compound	space group	method	volume [A^3/atom]	measured
intermetallic Ca$_2$Ag$_3$GaSn$_4$	P-4m2, #115	r2SCAN meta-GGA	24.2	-
C$_4$H$_9$NO$_3$	P2$_1$2$_1$2$_1$, #19	r2SCAN+rVV10	8.1	volume = 8.38 Å³/atom (100 K, diffraction)
intermetallic ZrPd$_5$Zn$_4$	P4/mmm, #123	r2SCAN meta-GGA	14.8	-
intermetallic Cr$_2$MnRu	P4mm, #99	r2SCAN meta-GGA	13.4	-
Y$_4$N$_2$Te$_3$	Pnna, #52	r2SCAN+rVV10	25.7	-
Y2Ag2USe6	P-1	r2SCAN+rVV10	26.7	-
sodium lithium protactinium selenide Na$_2$LiPaSe$_4$	P2/m, #10	r2SCAN+rVV10	24.2	-
lanthanum ruthenium germanide La$_3$Ru$_2$Ge$_7$	Cmmm, #65	r2SCAN meta-GGA	21.3	-
HgZrSe2	R-3m	r2SCAN+rVV10	26.9	-
barium silver antimonide Ba$_2$AgSb	Amm2, #38	r2SCAN+rVV10	37.1	-
intermetallic WCrFeAl	F-43m, #216	r2SCAN meta-GGA	13.0	-
BiNpN	P4/nmm	r2SCAN meta-GGA	21.9	-
rhodochrosite (MnCO3)	R-3c	r2SCAN+U	10.3	volume = 10.32 Å³/atom (diffraction)
intermetallic V$_3$W$_3$Cr	P-1, #2	r2SCAN meta-GGA	14.1	-
intermetallic MnRh$_6$In$_5$	Cmmm, #65	r2SCAN meta-GGA	16.1	-
C$_{16}$H$_{14}$CuO$_6$	P2$_1$/c, #14	r2SCAN+rVV10	9.1	-